{"formula": "SiO2", "sg": "P3121", "case": "neutral interstitial hydrogen atom, 27-site supercell", "xc": "DFT (LDA)", "net spin magnetisation per cell [μ_B]": 1, "maximum local spin moment [μ_B]": 0.074}
{"formula": "Heusler NbRu2Al", "xc": "SCAN", "electronic DOS in a window of about ±0.4 eV centered on the Fermi energy [states/eV per atom]": 0.055}
{"formula": "GaBAsSb", "sg": "R3m", "xc": "PBE+D3", "calculated band-gap energy [eV]": 0.78}
{"formula": "FeSbS", "sg": "P21/c", "case": "(010) surface, 8.8 Å film", "xc": "DFT-PBEsol", "remark": "doubtful", "mean nearest-neighbour distance [angstrom]": 2.256, "film thickness measured between the outermost atomic centers [angstrom]": 7.643, "minimum nearest-neighbour distance [angstrom]": 2.111}
{"formula": "GaAlO3", "sg": "R32", "case": "neutral gallium vacancy, 40-site supercell, all Δμ = 0 relative to the elemental phases", "xc": "PBE+D3(BJ)", "remark": "doubtful: it includes the strain energy of another functional's geometry", "defect formation enthalpy ΔH_f [eV]": 9.29}
{"formula": "alpha-Ge3N4", "measured": "Ge3N4 (phase not stated): formation enthalpy -15.1 kcal/mol (298 K)", "xc": "DFT-PBE", "formation energy [eV atom⁻¹]": 0.01}
{"formula": "galena (PbS)", "sg": "Fm-3m", "measured": "band gap 0.41 eV (powder, diffuse reflectance)", "xc": "DFT-PBE", "calculated band-gap energy [eV]": 0.31}
{"formula": "SbPO4", "sg": "P21/m", "case": "atomically thin sheet, number of layers: 2", "xc": "r2SCAN+rVV10", "E_vac − E_CBM [eV]": 2.09}
{"formula": "CuInTe2", "sg": "P3m1", "measured": "CuInTe2 (I-42d): bulk modulus 45 GPa (at room temperature)", "xc": "PET-MAD-S 1.6 (machine-learned potential)", "K_0 [GPa]": 45}
{"formula": "ordered AlSe0.875S0.125", "sg": "Pm", "case": "antimony-for-selenium substitution (site 5 of 7), 1 of 14 replaced", "xc": "DFT (LDA)", "substitution energy [eV]": 2.61}
{"formula": "Zr2Sn2GeC3", "sg": "Cmm2", "xc": "DFT-PBE", "volumetric mass density [g/cm³]": 5.668, "mean nearest-neighbour distance [angstrom]": 2.265, "a [angstrom]": 7.718, "lattice parameter b [angstrom]": 7.724, "lattice constant c [angstrom]": 5.195, "mean bond length at the Sn site for 4-fold coordination [angstrom]": 2.367}
{"formula": "CdMnBr3Cl", "case": "sheet", "xc": "DFT-PBEsol", "remark": "doubtful", "hole effective mass (harmonic mean over directions) [m₀]": 1.029}
{"formula": "In2GaPAs2", "sg": "P1", "case": "neutral antisite indium on the gallium sublattice (next to 3 As and 1 P), 24-site supercell", "xc": "B3LYP", "calculated maximum gap around the Fermi energy [eV]": 0.862, "calculated E_gap (HOMO-LUMO) [eV]": 0.862}
{"formula": "(11-20) ZrRuN2 surface", "sg": "R-3m", "case": "slab thickness = 8.3 Å", "xc": "DFT-PBEsol", "remark": "doubtful: it includes the strain energy of another functional's geometry", "surface energy [J/m^2]": 3.20}
{"formula": "(010) PbSO3 surface", "sg": "P21/m", "case": "slab thickness = 8.0 Å", "xc": "HSE06@PBE", "calculated direct gap E_g,dir [eV]": 3.755}
{"formula": "ordered Zn0.25Cd0.75S", "sg": "P-43m", "case": "neutral zinc vacancy, 32-site supercell, all Δμ = 0 relative to the elemental phases", "xc": "DFT-PBEsol", "defect formation enthalpy ΔH_f [eV]": 4.25}